DFT results

| Crystal | Space group | System | Method | Result | measured |
|---|---|---|---|---|---|
| δ-HfH2 | - | - | LDA | volume 8.4 Å³ per atom | HfH2 (I4/mmm): volume 8.79 Å³/atom (diffraction) |
| SiO2 | Fd-3m | at 3 GPa | PBEsol | mean electron effective mass 0.60 electron masses | SiO2 (amorphous): electron mass 0.5 m_e (film, tunnelling effective mass, thermally grown thin oxide, Fowler-Nordheim tunnelling) |